First-principles data

Task: estimate the SevenNet-0 (machine-learned potential) result for Ag2In (P63/mmc).
Answer: atomic volume 19.9 A^3/atom

Q: What does HSEsol give for the lanthanum scandium indium oxide La2ScInO6 (P21/c) (+2.4% biaxial strain in (001), no Poisson relaxation)?
A: The calculated electronic band gap is 5.48 eV.

Q: What does GGA-PBEsol give for the Ru-Cu-Al compound RuCuAl (F-43m)?
A: The calculated density is 7.226 g/cm³, the mean NN distance is 2.427 Å, the lattice parameter along the a axis is 5.605 Å and the average distance from the Ru site to its 4 nearest neighbors is 2.427 Å.

Q: What does GGA-PBEsol give for the barium hafnium tin oxide Ba3HfSn2O9 (P4/mmm) (remark: doubtful)?
A: The hole effective mass mh* harmonically averaged over directions is 1.794 m_0.

Task: estimate the r²SCAN result for the scandium thallium sulfide ScTlS2 (P63/mmc) (+3.6% [0001]/[1-100] shear strain).
Answer: mean NN distance 2.725 Å, distance from sulfur to the closest atom in its first coordination shell 2.591 Å and longest S–neighbour distance in the first coordination sphere 2.614 Å

Q: What does GGA-PBEsol give for KLaNBr (R3m) (+1.6% biaxial strain in the (11-20) plane) (remark: without LO-TO splitting)?
A: The highest Γ-point phonon frequency is 368 cm⁻¹.

Q: What does PET-MAD-S 1.6 (machine-learned potential) give for Ta3WC4 (R-3m) (-1% uniaxial strain along [0001])?
A: The atomic volume is 10.9 A^3/atom.

Task: estimate the MACE-MPA-0 (machine-learned potential) result for KInOSe (Pmm2) (+1.2% uniaxial strain along [100]).
Answer: atomic volume 26.5 A^3/atom

Task: estimate the r²SCAN result for Zn3Bi2 (Pn-3m) (at 1.5 GPa).
Answer: atomic volume 26.5 A^3/atom

Q: What does GGA-PBEsol give for In3PSb2 (Imm2)?
A: The atomic volume is 31.3 A^3/atom.

Task: estimate the GGA-PBE result for the zirconium copper silicide ZrCuSi2 (P4/nmm) (-2% biaxial strain parallel to (001)).
Answer: atomic volume 15.3 A^3/atom

Q: What does HSE06@PBE give for Ta2O5 (ditantalum pentoxide) (Cmmm)?
A: The calculated electronic band gap is 3.94 eV.
In the lab, Ta2O5 (Amm2) shows a band gap of 4.0 eV (powder, diffuse reflectance).

Q: What does BLYP+D4 give for cubic lanthanum aluminium oxide?
A: The softest optical mode frequency at q = 0 (negative if unstable) is 149.0 cm⁻¹.

Q: What does DFT-LDA give for the silver lithium sulfide AgLiS (Cmcm) (-2% biaxial strain parallel to (010))?
A: The lattice parameter along the a axis is 4.416 Å, the b lattice parameter is 6.496 Å, the lattice constant c is 6.966 Å, the calculated density is 4.881 g/cm³, the mean NN distance is 2.366 Å and the distance from lithium to the closest atom in its first coordination shell is 2.364 Å.

Q: What does r²SCAN+rVV10 give for the Th-Co compound ThCo2 (P6/mmm) (remark: doubtful: a missing or small moment may come from starting with too little spin, or none)?
A: The formation energy from the elements is -0.01 eV/atom.

Task: estimate the SevenNet-0 (machine-learned potential) result for CdHgS2 (P3m1).
Answer: modulus of rigidity (Hill average) 12.30 GPa, polycrystalline Young's modulus (Hill) 34.08 GPa, C11 67.02 GPa, C12 44.72 GPa, C13 35.96 GPa and C33 78.41 GPa